DFT results

super-tetragonal BFO, uniaxial [110] strain of -1.2% by rev-vdW-DF2 => maximum local spin moment 3.651 μB, strain energy Es 1.168 meV per atom, σ (uniaxial, tension positive) -2.247 GPa [experimental value: unstrained BiFeO3 (R3c): ordered moment 3.8 μB (for Fe, approximate)]
KNiGaF6 (No. 149), moments aligned ↑↑↓ by WC => maximum local spin moment 1.634 μB, ΔE with respect to the FM-start solution -0.564 meV per Ni atom
α-oxygen (No. 12), uniaxial [010] strain of +1% by r²SCAN+D3(BJ) => maximum local spin moment 0.659 μB, strain energy Es 0.031 meV per atom, σ (uniaxial, tension positive) 0.054 GPa
RuAgF6 (P-31c), at 5 GPa by r2SCAN meta-GGA => maximum local spin moment 1.726 μB
PbVO3 (No. 11), moments aligned ferromagnetically by HSE06 hybrid DFT => maximum local spin moment 1.028 μB
FeSbO4 (iron(III) antimonate) (No. 88), at a pressure of 6 GPa by r²SCAN+rVV10 => maximum local spin moment 3.970 μB
MoPt2Te6 (No. 12) by HSE06 hybrid DFT => maximum local spin moment 2.411 μB
Li14Mn2O9 (No. 147), under biaxial strain of +3% in the (0001) plane, other dimensions fixed by SCAN+rVV10 => maximum local spin moment 4.319 μB
Sr3NiN2O (No. 123), (001)-plane biaxial strain: -0.75% by DFT (PBEsol) => maximum local spin moment 0.927 μB, strain energy Es 1.187 meV per atom, direction-averaged in-plane stress σip (positive for tension) -1.352 GPa
V2AgO6 (P-1) by r2SCAN meta-GGA => maximum local spin moment 0.471 μB
GdSiO (R-3m) by SCAN0 => maximum local spin moment 6.877 μB
NbCoNiAl (F-43m) by MS-B86bl (remark: doubtful) => maximum local spin moment 1.249 μB
alpha-nickel(II) molybdate (No. 12), (100)-plane biaxial strain: +0.8% by HSE06 hybrid DFT => maximum local spin moment 1.746 μB, strain energy Es 1.049 meV per atom, direction-averaged in-plane stress σip (positive for tension) 1.710 GPa [experimental value: unstrained NiMoO4 (C2/m): ordered moment 1.62 μB (for Ni, 1.5 K, neutron powder diffraction)]
Cs2ReF6 (cesium hexafluororhenate(IV)) (No. 164), under biaxial strain of +1.5% in the (0001) plane, other dimensions fixed by r2SCAN meta-GGA => maximum local spin moment 2.570 μB, strain energy Es 0.743 meV per atom, direction-averaged in-plane stress σip (positive for tension) 0.935 GPa
CsNiIrCl6 (P312) by HSE06 hybrid DFT => maximum local spin moment 1.644 μB
LiLa2FeO6 (No. 148), uniaxial [0001] strain of +0.75% by WC (remark: not the ground state) => maximum local spin moment 2.287 μB
LiMn3Zn2O8 (No. 15) by r2SCAN meta-GGA => maximum local spin moment 3.710 μB
CoB2O4 (cobalt metaborate) (No. 15), UUDD spin arrangement by DFT (PBEsol) => maximum local spin moment 2.516 μB, total energy relative to the calculation initialised with parallel magnetic moments 187.9 meV per Co atom
Mn2CoS2O4 (Cm), +1.6% uniaxial strain along [010], other dimensions held by HISS => maximum local spin moment 3.006 μB
C6H8Cl6Cu2N4 (No. 2), (001)-plane biaxial strain: -1.6% by M11 (remark: not the ground state) => maximum local spin moment 0.742 μB
PbCo2F6 (P-31m) by r²SCAN+SOC => maximum local spin moment 2.758 μB, largest absolute orbital contribution to an atom's magnetic moment 0.088 μB
LiFeHfZrO6 (R3) by TASK => maximum local spin moment 4.259 μB
BaFe2As4O14 (No. 15), lattice parameters set to BaFe2P4O14 values by DFT (PBEsol) => maximum local spin moment 3.913 μB
MgCd2Ni2O5 (Cm) by HISS => maximum local spin moment 1.737 μB
TiMoNbO6 (No. 163) by DFT (PBEsol) (remark: not the ground state) => maximum local spin moment 1.646 μB
Cu2GaMnSe4 (No. 39) by HSE06 hybrid DFT (remark: not the ground state) => maximum local spin moment 4.339 μB
CuSiO3 (copper(II) metasilicate) (No. 51), under biaxial strain of -2.4% in the (001) plane, other dimensions fixed by PBE0 (remark: not the ground state) => maximum local spin moment 0.750 μB
CuF2 (cupric fluoride) (No. 64), lattice parameters set to AuF2 values by HSE06+D3(BJ) => maximum local spin moment 0.853 μB [experimental value: unstrained CuF2 (monoclinic distorted rutile, P21/c): ordered moment 0.75 μB (for Cu, neutron powder diffraction)]
NdOI (No. 129) by MS0 => maximum local spin moment 2.569 μB
Ir3Co (No. 12), parallel spins by DFT-LDA => maximum local spin moment 0.770 μB
Sr2UCu2S5 (No. 12), uniaxial [001] strain of +3% by DFT (PBEsol) => maximum local spin moment 1.736 μB, strain energy Es 4.808 meV per atom, σ (uniaxial, tension positive) 2.470 GPa
ZnMn2TiO6 (No. 146), (0001)-plane biaxial strain: -1.5% by rMS-RPBEl => maximum local spin moment 4.371 μB